Calculated properties

compound, space group, case, functional, remark, result, measured
hexagonal AcN, P6₃mc, -, r2SCANh, -, mean atomic volume 24.9 Å³/atom, -
hexagonal AgRbTe, P6₃/mmc, -, r2SCAN+rVV10, -, incompressibility 28 GPa, -
GaAsO4·H2O, P-1, -, r²SCAN, -, D_calc 4.37 g/cm³; energy relative to competing phases -7 meV atom⁻¹; atomisation energy per atom 4.15 eV/atom, -
orthorhombic SnAg₂TeSe₂, Cmc2₁, -, r2SCAN+rVV10, -, D_calc 5.87 g/cm³; energy relative to competing phases 59 meV atom⁻¹; atomisation energy per atom 3.13 eV/atom, -
orthorhombic BeSiN₂, -, -, r2SCAN+rVV10, -, incompressibility 238 GPa, -
SrSi3, I4/mmm, -, r²SCAN, -, total magnetic moment per atom 0.00 μB per atom, -
orthorhombic Al₄CoLa, Pmma, -, r²SCAN, -, D_calc 4.68 g/cm³; energy relative to competing phases -3 meV atom⁻¹; atomisation energy per atom 4.34 eV/atom; DOS at the Fermi level 0.20 per eV per atom, density 4.61 g/cm³ (orthorhombic)
orthorhombic RhMn₅As₃, Amm2, -, r²SCAN, -, total magnetic moment per atom 0.58 μB per atom, -
orthorhombic MnSbO₃, Pnma, -, r2SCAN+U, -, maximum local magnetic moment 4.08 Bohr magnetons; magnetic polarization J 0.00 T; FM stabilisation energy against the most favourable competing order -11 meV per magnetic atom, -
cubic Mn₂₃Dy₆, Fm3̄m, -, r²SCAN, -, incompressibility 68 GPa, -
monoclinic LaSb₃Te₆, P2₁/m, -, HSE, -, calculated minimum vertical gap between the valence and conduction bands 0.89 eV, -
hexagonal Mn₆ZrSi₆, P6/mmm, -, r²SCAN, -, D_calc 5.80 g/cm³; energy relative to competing phases 3 meV atom⁻¹; atomisation energy per atom 4.52 eV/atom; DOS at the Fermi level 0.23 per eV per atom, -
SbPO2F6, P-1, -, the RPA on formation and cohesion (on r2SCAN's orbitals), -, RPA atomization energy per atom 3.90 eV/atom; formation energy in the random phase approximation -2.36 eV/atom, -
Ti3HgC2, P63/mmc, -, r²SCAN, -, D_calc 7.73 g/cm³; atomisation energy per atom 5.77 eV/atom; DOS at the Fermi level 0.338 per eV per atom, -
monoclinic AlSI, P2₁/m, (1 0 1̄) face, r²SCAN, -, γ_surf 0.03 J m⁻², -
tetragonal MnTi₂B₂, P4/mbm, -, r²SCAN, -, total magnetic moment per atom 0.00 μB per atom, -
tetragonal Pt₄CaSi₂, P4₂/mnm, (3 1 1) face, r²SCAN, -, γ_surf 1.44 J m⁻², -
B1 ScS, -, -, r²SCAN, -, D_calc 3.61 g/cm³; energy relative to competing phases 15 meV atom⁻¹; DOS at the Fermi level 0.51 per eV per atom, "density 3.66 g/cm³ (NaCl type, 298 K)"
orthorhombic SnTi₃O, Cmcm, -, r²SCAN, -, calculated bandgap 0.00 eV, -
orthorhombic Au₇NaRb₂, Cmmm, (1 1 0) face, r²SCAN, -, γ_surf 0.42 J m⁻², -
KSbO3, R-3, -, AFQMC on cohesion (against r2SCAN+rVV10), -, ΔE_coh (AFQMC − DFT) -0.15 eV/atom, -
chalcopyrite InLiSe₂, -, -, the RPA on formation and cohesion (on r2SCAN's orbitals), from fcc In, formation energy in the random phase approximation -1.031 eV/atom, -
cubic MnGe, P2₁3, -, PBEsol+DMFT at 600 K with a fixed double counting, -, relative DMFT spectral weight of the magnetic ions at the poorer gap edge (taken as 0 for no gap or a gap set by a wide band) 0.00 %; average long-lived magnetic moment of the Mn atoms from DMFT 2.17 Bohr magnetons, -
η-Fe₅Si₃, -, (101̄2) face, r²SCAN, -, E_vac − E_F 4.69 eV, -
Bi5Ru2O12, C2/m, -, r²SCAN, -, shear modulus μ 44 GPa; Young's modulus E 118 GPa, -
tetragonal Zn₂PBr, I4̄2d, -, r²SCAN, -, D_calc 4.28 g/cm³; energy relative to competing phases 2 meV atom⁻¹; atomisation energy per atom 2.49 eV/atom, -
triclinic Y₂SrSi₃O₁₀, P1̄, -, r²SCAN, -, heat of formation -3.44 eV/atom, -
tetragonal RuLaSi, P4/nmm, -, r²SCAN, -, shear modulus μ 41 GPa; Young's modulus E 103 GPa, -
tetragonal ZnSr₂N₂, I4/mmm, -, "diffusion Monte Carlo on cohesion (with LDA's fixed nodes, against r2SCAN+rVV10)", -, DMC correction to the cohesive energy -0.42 eV/atom, -
monoclinic ZnNi₃B₂, C2/m, -, r²SCAN, -, mean atomic volume 9.2 Å³/atom, "volume 9.49 Å³/atom (293 K, diffraction)"
cubic BeTi, Pm3̄m, -, GGA-PBEsol, -, heat of formation -0.14 eV/atom, -
thortveitite (Sc₂Si₂O₇), C2/m, -, the RPA on the volume (on r2SCAN's orbitals), -, V_RPA 11.53 Å³/atom, volume 11.47 Å³/atom (diffraction)